DFT results

| Crystal | Space group | System | lab value | Method | Remark | Atomic volume [Å³/atom] |
|---|---|---|---|---|---|---|
| TaVN2 | P-6m2 | - | - | revTPSS | - | 9.8 |
| Cd4SSeTe2 | Pmm2 | - | - | r²SCAN+rVV10 | - | 25.5 |
| TbNi4Si | Cmmm | (001) in-plane biaxial strain of -0.5% | - | PET-OMat-S (machine-learned potential) | - | 13.5 |
| AuBiZr2O6 | P4/mmm | - | - | SevenNet-0 (machine-learned potential) | - | 14.3 |
| ordered GaP0.5Sb0.5 | P-4m2 | - | - | DFT (PBE) | - | 25.2 |
| In3AlN3As | R3m | - | - | PET-MAD-S 1.6 (machine-learned potential) | - | 16.8 |
| PbSi2CGe2 | P3m1 | - | - | SevenNet-l3i5 (machine-learned potential) | - | 19.0 |
| Ga3Al3P2As4 | P3m1 | - | - | DFT (PBEsol) | - | 21.9 |
| Sb2Se3 | Pnma | - | volume 26.92 Å³/atom (diffraction) | PET-OMat-S+D3(BJ) (machine-learned potential) | - | 26.4 |
| dhcp La | P6_3/mmc | - | volume 37.42 Å³/atom (diffraction) | DFT-LDA | - | 32.8 |
| CaB2SnO6 | R-3 | - | volume 10.96 Å³/atom (diffraction) | SevenNet-0 (machine-learned potential) | - | 11.4 |
| MnGa | Pm-3m | - | - | r2SCAN meta-GGA | doubtful | 14.3 |
| AlIn2GaAs4 | P-42m | - | - | SevenNet-l3i5 (machine-learned potential) | - | 26.6 |
| AuBiNF | P3m1 | - | - | optB88-vdW | - | 19.4 |
| AuInSe2 | P3m1 | - | - | DFT (PBE) | - | 29.5 |
| luzonite-type In0.75Ga0.25As | P-43m | (001) in-plane biaxial strain of +1.5% | - | DFT (PBEsol) | - | 27.1 |